Q: What does GGA-PBEsol give for Al12MoNb2 (Cm, no. 8) (+1% strain applied along the [010] axis)?
A: The volume is 16.6 Å³/atom.

Task: estimate the r²SCAN result for Cs2PbO2 (P-1).
Answer: volume 29.0 Å³/atom

Q: What does optB88-vdW give for Pb4Sn5Si (Cm, no. 8)?
A: The volume is 38.1 Å³/atom.

Task: estimate the GGA-PBEsol result for UCoP2 (I4/mmm).
Answer: volume 15.0 Å³/atom

Q: What does BEEF-vdW give for TcCl6 (P-31m, no. 162)?
A: The volume is 27.6 Å³/atom.

Task: estimate the SevenNet-l3i5 (machine-learned potential) result for WSi3C4 (R3m, no. 160).
Answer: volume 11.2 Å³/atom

Q: What does r2SCAN+D3(BJ) give for C28H20N2O2S2 (P21/c, no. 14) (under 0.5 GPa)?
A: The volume is 9.5 Å³/atom.
In the lab, C28H20N2O2S2 (P21/c) at ambient pressure shows a volume of 10.08 Å³/atom (123 K, diffraction).

Task: estimate the r²SCAN result for Pd2Co8Ni (C2/m).
Answer: volume 11.6 Å³/atom

Task: estimate the r²SCAN result for Pb4SnS2Te3 (I4mm, no. 107).
Answer: volume 31.6 Å³/atom

Task: estimate the r2SCAN+D3(BJ) result for C14H14Cl2CdN2O (P-1, no. 2).
Answer: volume 10.9 Å³/atom
As measured, it has a volume of 11.64 Å³/atom (293 K, diffraction).

Task: estimate the HSE result for PdSrBr6 (R-3m, no. 166) (remark: doubtful: it relaxed to a cell whose proportions differ from the given one's by over 8%).
Answer: volume 38.4 Å³/atom

Q: What does N12 give for RhSb2 (P21/c) (-2.4% uniaxial strain along [100])?
A: The volume is 21.0 Å³/atom.
When unstrained RhSb2 (P21/c) is measured, the volume is 21.58 Å³/atom (diffraction).